Calculated properties

Formula; Symmetry; System; Method; Remark; Result; lab value
thorium indium hydride (Th2InH4); I4/mcm; -; PBEsol; -; volume per atom 13.7 Å^3/atom; -
Fe2CoPt; Pmmm; -; PBEsol; -; volume per atom 12.2 Å^3/atom; -
TiSSe; P63mc; -; PBE; doubtful; density of states within about 0.2 eV of the Fermi energy 0.227 states/eV per atom; -
Ga2AlAs3; Imm2; -1% biaxial strain in the (001) plane; PBEsol; -; "total energy per atom referenced to zero strain 1.722 meV per atom; average of the two in-plane principal stresses (tension taken as positive) -1.162 GPa"; -
indium gallium aluminum phosphide (InGaAlP3); Cm; -; HSE06@PBE; -; computed energy gap 2.24 eV; -
half-Heusler MnAuSb; -; -; revPBE; not the ground state; magnetic moment 1.57 μ_B/atom; -
orthorhombic CaCl2; Pnnm; +1.2% biaxial strain in the (010) plane; PBE; -; "cell parameter a 6.478 angstrom; c-axis length 4.246 angstrom"; CaCl2 (Pnnm): a = 6.261, b = 6.429, c = 4.167 Å (298 K, X-ray powder diffraction, on the paper's own axes)
LiIn3; Pm-3m; -; PET-OMAD-S (machine-learned potential); -; "GH 14.17 GPa; E_VRH 37.99 GPa; elastic tensor component C11 58.98 GPa; elastic tensor component C12 29.96 GPa; elastic tensor component C44 13.95 GPa; νH 0.340"; -